Sc3Pt2Ga3 [P-62m], (10-10) face, film 6.1 angstroms in thickness by HSE06 -> calculated bandgap 0.00 eV
Pb4SnSe4Te [Cm], (010) face, film 6.5 angstroms in thickness by r2SCAN -> calculated bandgap 0.72 eV [expt.: bulk Pb4SnSe4Te (alloy, Fm-3m): band gap = 0.14 eV (300 K, handbook value)]